Simulation summary

crystal; symmetry; system; functional; remark; result; expt.
ZrCrIr6; P4/mmm; -; HSE06 hybrid DFT; doubtful; formation energy -0.5 eV per atom; -
FePt5; P4/mmm; -; r2SCAN+SOC; -; magnetic moment per atom 0.7 Bohr magnetons per atom; -
Sr2CdH6; P-3m1; -; r2SCAN meta-GGA; -; bulk modulus K 49 GPa; -
YNi4Cd; F-43m; ε_biax = +0.5% in the (001) plane; PET-OMat-S (machine-learned potential); -; mean atomic volume 15 A^3/atom; -
BaOsSbO6; P312; -; GGA-PBEsol; -; magnetic moment per atom 0.3 Bohr magnetons per atom; -
ScRh5Sb; P4/mmm; lattice fixed to that of ScPd5Sb; GGA-PBEsol; -; DOS within ~0.2 eV of EF 1.117 states/eV per atom; -
CrV3; P4/nmm; -; AM05; -; mean atomic volume 13 A^3/atom; -
Mn4Fe2PbGa; P-4m2; -; SevenNet-l3i5 (machine-learned potential); "not the ground state; doubtful: it relaxed to a cell whose proportions differ from the given one's by over 8%"; minimum optical phonon frequency ω_min at the Γ point (imaginary modes negative) 84.14 1/cm; -
ScLaSe3; P21/m; -; SevenNet-l3i5 (machine-learned potential); -; mean atomic volume 28 A^3/atom; -
In2BP2As; Cm; -; r2SCAN meta-GGA; -; computed Eg (direct) 0.500 eV; -
CsLiHg4Bi2; P3m1; -; GGA-PBEsol; -; DOS within ~0.2 eV of EF 0.351 states/eV per atom; -
Ba2BiTaO6; R-3; -; v2-sregTM; -; "onset of the high-absorption region (α ≥ 10/μm) 3.336 eV; reflectance R at λ = 589 nm 18.30 %; RI at 589 nm 2.495; imaginary refractive index (589 nm) 0.000; RI at 193 nm 1.825; imaginary refractive index (193 nm) 1.385"; -
FePtPdNi; Pmm2; ε_biax = -3.6% in the (100) plane; MACE-MPA-0 (machine-learned potential); -; mean atomic volume 13 A^3/atom; -
Sn2SeO5; P-421c; -; SevenNet-0 (machine-learned potential); -; bulk modulus K 15 GPa; -
V2Cr2C3; C2/m; -; MACE-MPA-0 (machine-learned potential); without LO-TO splitting; highest-frequency Γ mode without LO–TO splitting 710 1/cm; -
RuNi2Si4; R-3m; -; MACE-MPA-0 (machine-learned potential); -; "elastic stiffness c11 145.6 GPa; elastic stiffness c12 147.8 GPa; elastic stiffness c13 127.2 GPa; elastic stiffness c33 314.0 GPa; elastic stiffness c44 93.72 GPa"; -
C8H8N18O8; P-1; ε_biax = +1% in the (001) plane; HSE06+D3; -; "computed Eg (direct) 2.951 eV; hole conductivity effective mass (directional harmonic mean) 5.349 mₑ; energy relative to the unstrained structure 0.134 meV atom⁻¹; mean in-plane stress σ∥ (positive = tensile) 0.298 GPa"; -
Hf3SiC; Cmcm; -2.4% biaxial strain in the (001) plane; PET-OMAD-S (machine-learned potential); -; mean atomic volume 16 A^3/atom; -
Sr3C; Cmme; pressure: 0.5 GPa; optB88-vdW; -; mean atomic volume 35 A^3/atom; -
AgAuNiBi; P3m1; -; rev-vdW-DF2; -; "DOS within ~0.2 eV of EF 0.521 states/eV per atom; mean Fermi velocity ⟨vF⟩ 5.442 10⁵ m/s"; -
Sn2HfCl8; C2/m; -; rev-vdW-DF2; -; formation energy -1.5 eV per atom; -
alpha-quartz GeO2; -; -; MS2; -; mean atomic volume 14 A^3/atom; volume 13.53 Å³/atom (diffraction)
NiAgRh3; Cm; -; MACE-MPA-0 (machine-learned potential); -; formation energy 0.2 eV per atom; -
SnPt2SSe5; P3m1; -; DFT-LDA; doubtful: it includes the strain energy of another functional's geometry; formation energy -0.4 eV per atom; -